Compound	Symmetry	Method	Shear modulus [GPa]	Young's modulus [GPa]	Poisson ratio	Density [g/cm³]	Hydrostatic bulk modulus [GPa]	Universal anisotropy index	experiment
La10Sn3As3	#189	r2SCAN	27.9	71.6	0.28	6.45	54.7	0.06	-
Cu2ZrSn2S5	#12	r2SCAN	27.5	67.7	0.23	4.97	38.9	1.3	-
Ca2CuIn3	#8	r2SCAN	28.8	72.3	0.26	5.47	49.0	0.29	-
BiAuOS	#4	r2SCAN	11.8	30.3	0.28	8.76	22.2	8.0	-
LaRhGe2	#63	r2SCAN	42.6	113	0.32	7.76	106	0.32	-
FeNi4Al5	#123	r2SCAN	81.2	208	0.28	5.93	159	1.9	-
Ta3Nb	#63	r2SCAN	58.2	159	0.36	14.6	196	0.01	-
Ag4SiO4	P42/n	r2SCAN	12.1	34.3	0.42	6.65	66.1	1.6	-
L12 Ni3Ge	#221	r2SCAN	98.5	256	0.30	9.37	215	0.30	-
TiFeNi2	P4/mmm	r2SCAN	96.5	247	0.28	7.80	186	1.1	-
face-centered cubic Ho	-	r2SCAN	21.9	55.8	0.27	8.86	40.6	1.2	Ho (P63/mmc): Poisson's ratio = 0.231 (298 K), density = 8.79 g/cm³ (293 K), bulk modulus = 39.7 GPa (measurement temperature between 1 and 300 K); Ho (hcp, P63/mmc): shear modulus = 26.7 GPa, Young's modulus = 64.8 GPa (300 K)
CrN	Immm	r2SCAN	193	467	0.21	6.17	266	0.30	CrN (Fm-3m): Young's modulus = 400 GPa (298 K), Poisson's ratio = 0.22 (film); CrN (Pnma): bulk modulus = 262 GPa (powder, 295 K, synchrotron XRD in a diamond-anvil cell); CrN (fcc, Fm-3m): density = 6.14 g/cm³
monoclinic CuF2	-	r2SCAN	30.4	81.4	0.34	4.90	80.6	2.6	density = 4.85 g/cm³
Ti2NiRuSb2	I-42d	r2SCAN	69.1	179	0.30	7.62	148	0.00	-
ZrNb2Al2	#127	r2SCAN	97.2	238	0.23	6.07	145	0.19	-
Ag3(PO4)2	#14	r2SCAN	24.2	65.7	0.36	4.99	76.5	0.56	-
ScInMo2O8	#164	r²SCAN+U	18.9	48.6	0.29	3.73	33.0	1.0	-
Ba3InTe2O9	P-3m1	r2SCAN	69.8	179	0.28	6.72	135	0.01	-
FeIn2SbO7	Imma	r²SCAN+U	80.4	211	0.31	6.74	187	0.67	-
LiPaCl6	#12	r²SCAN+rVV10	9.6	23.9	0.25	3.56	14.7	0.91	-
Cu2MoSe4	#121	r²SCAN+rVV10	19.7	48.6	0.23	5.51	25.6	1.9	-
Ba2OI2	Ibam	r²SCAN+rVV10	10.7	28.4	0.33	5.10	27.3	1.7	-
LaCr4Al8	#139	r2SCAN	81.5	189	0.16	4.27	92.5	0.10	-
leucophane (NaCaBeSi2O6F)	-	r2SCAN	57.2	145	0.26	2.98	97.4	0.66	density = 2.96 g/cm³ (leucophane, single crystal)